Calculated properties

formula	symmetry	system	method	λep	observed
PbPtZr6	Pm-3, no. 200	-	linear response in r2SCAN	0.78	-
MAX-phase InZr2N	-	-	linear response in r2SCAN	0.42	-
rocksalt columbium carbide	-	-	linear response in PBEsol	0.79	electron–phonon coupling constant = 0.848 (rocksalt, single crystal, by McMillan's formula, resistivity and susceptibility with McMillan equation)
ZnGa3	Cm	spin-orbit: if heavy	linear response in r2SCAN	0.51	-
YNiBe2	R-3m	spin-orbit: if heavy	linear response in r2SCAN	0.50	-
ScZrN2	P4/mmm	-	linear response in r2SCAN	0.54	-
TiSc2N3	P-3m1, no. 164	spin-orbit: if heavy	linear response in r2SCAN	0.37	-
RbMnN2	Fd-3m	-	linear response in r2SCAN	0.79	-
Nb2TiC3	C2/m, no. 12	spin-orbit: if heavy	linear response in r2SCAN	0.67	-
Sn4Pa	I4/m, no. 87	-	linear response in PBEsol	0.35	-
AlBe2	P6_3/mmc, no. 194	-	linear response in r2SCAN	0.62	-
Nb2Ge	Fddd, no. 70	-	linear response in r2SCAN	0.79	-
Ga3Er	Pm-3m, no. 221	-	linear response in r2SCAN	0.68	-
Al2Be3Ni	P6_3/mmc, no. 194	-	linear response in r2SCAN	0.25	-
NiBeSi	F-43m	-	linear response in r2SCAN	1.06	-
Nb2ScCN2	P-3m1, no. 164	spin-orbit: if heavy	linear response in r2SCAN	0.85	-